tetragonal Zn4HgSeTe4 in I-4 / MACE-MPA-0 (machine-learned potential) / volume 30 Å^3/atom
monoclinic BaSrIn4O8 in Pm / r²SCAN / effective mass of electrons 0.32 m_0
hexagonal RuNi2Cu in P-6m2 / HSE03 / volume 12 Å^3/atom
trigonal K3H2Cl in P-3m1 / r²SCAN / volume 26 Å^3/atom
rhombohedral In2Al5Sb4As3 in R3m / DD-PBE0 / theoretical lowest direct bandgap 0.791 eV
PbZnSSe in P63mc, at 2 GPa / r2SCAN+rVV10 / cell parameter a 3.861 Å / lattice constant c 14.98 Å / ρ_calc 6.589 g/cm3 / average nearest-neighbor distance ⟨dNN⟩ 2.484 Å / shortest bond length from S to its first coordination sphere 2.339 Å / longest S–neighbour distance in the first coordination sphere 2.339 Å
BeZn4S5 in I-4m2, +2.4% biaxial strain in the (001) plane, other dimensions held / PET-OMAD-S+D3(BJ) (machine-learned potential) / lowest ω_opt(Γ) (< 0 if imaginary) 72.37 cm⁻¹
orthorhombic HgZnS2 in Pna2_1 / LDA / volume 21 Å^3/atom
orthorhombic SrAg2GaIn in Imm2 / r²SCAN / ρ_calc 6.858 g/cm3 / average nearest-neighbor distance ⟨dNN⟩ 2.796 Å / cell parameter a 4.495 Å / lattice parameter b 4.628 Å / lattice constant c 11.36 Å / mean bond length between the In site and its 4 nearest neighbours 2.762 Å
Mo3Al5 in Cmmm / WC / electronic density of states near the Fermi level (within about 0.2 eV) 0.674 states/eV per atom
hexagonal tantalum disilicide / OFR2 / volume 14 Å^3/atom [measured: volume = 14.47 Å³/atom (diffraction)]
orthorhombic NbRhPtZn in F222 / PBEsol (remark: doubtful: it relaxed to a cell whose proportions differ from the given one's by over 8%) / volume 15 Å^3/atom
monoclinic Ti4CO in P2/m, in the Zr4CO lattice / PBEsol+DMFT / largest long-lived d-shell local moment in the paramagnetic state 0.205 Bohr magnetons / largest instantaneous d-shell magnetic moment 1.612 Bohr magnetons / quasiparticle mass enhancement factor m*/mb 1.277
trigonal MgRh3In2 in P-3m1 / PBEsol / electrical resistivity at 300 K 5 uOhm cm
tetragonal CsMg4P3 in P4/mmm, in the CsMg4As3 lattice / r²SCAN / lowest ω_opt(Γ) (< 0 if imaginary) 26.89 cm⁻¹ / one-third of the trace of the high-frequency dielectric tensor 5.692 / isotropically averaged refractive index n(λ → ∞) 2.386
L21 MnCo2Al, ε_biax = +1.6% in the (001) plane, all other strains zero / PBEsol (remark: without LO-TO splitting) / highest phonon wavenumber at q = 0 (without LO–TO splitting) 343 cm⁻¹
tetragonal YScIn2N4 in P4mm, -2% (001) biaxial strain / HSE06 / volume 12 Å^3/atom
tetragonal Na2MgSiSe4 in I-42m / r²SCAN / lowest ω_opt(Γ) (< 0 if imaginary) 65.71 cm⁻¹ / one-third of the trace of the high-frequency dielectric tensor 4.937 / isotropically averaged refractive index n(λ → ∞) 2.222 / extraordinary minus ordinary refractive index 0.133
SiC in Cmmm, -0.8% biaxial strain in the (001) plane / rev-vdW-DF2 / ΔE vs. the undeformed cell 1.680 meV/atom / ⟨σ∥⟩ (tension positive) -2.273 GPa
Mn5Si in Cmmm, at 6 GPa / PET-OMat-S (machine-learned potential) (remark: without LO-TO splitting) / highest phonon wavenumber at q = 0 (without LO–TO splitting) 391 cm⁻¹
MnS in Cmc21 / r²SCAN / largest atomic spin magnetic moment 4.277 Bohr magnetons [measured: MnS (α, Fm-3m): ordered moment = 5 μB (for Mn, low temperature, neutron diffraction)]
orthorhombic YNi3Ga2 in Cmmm / PBEsol / electrical resistivity at 300 K 17 uOhm cm
monoclinic SnSi2Ge in Cm / SCAN (remark: doubtful: it includes the strain energy of another functional's geometry) / E_form 0.1 eV per atom
perovskite yttrium scandate / DSH / theoretical band-gap energy 7.8 eV [measured: YScO3 (phase not stated): band gap = 5.8 eV (film, co-sputtered on Ge)]